Computed values

[non-SCC DFTB+LJ (tight binding)] C10H12N2 (P2_1/c), external pressure of 2 GPa (remark: doubtful): harmonic mean of the directional hole effective masses = 8.449 m₀
[HSE06] Al2SiO5 (Pnnm): atomic volume = 10.7 Å3/atom [observed: volume = 10.69 Å³/atom (diffraction)]
[optPBE-vdW] Ga2Se2Te (R3m), on the lattice of Sb2Se2Te: DOS near EF (about ±0.2 eV) = 0.540 states/eV per atom
[HSE06] ordered In0.6Ga0.4As0.4Sb0.6 (C2), constrained to the In3Ga2P2Sb3 lattice: computed smallest direct gap = 0.747 eV
[MS2] CuCPS (R3m): atomic volume = 19.7 Å3/atom
[MACE-MPA-0 (machine-learned potential)] HfSiGe2O8 (C2/m): formation energy per atom = -2.45 eV/atom
[SCAN+rVV10] YIn2AlSb4 (I4/mmm): DOS near EF (about ±0.2 eV) = 0.496 states/eV per atom
[PBEsol] hcp copper (P6_3/mmc): bulk modulus B0 = 164 GPa [observed: Cu (Fm-3m): bulk modulus = 139 GPa (single crystal, from elastic constants)]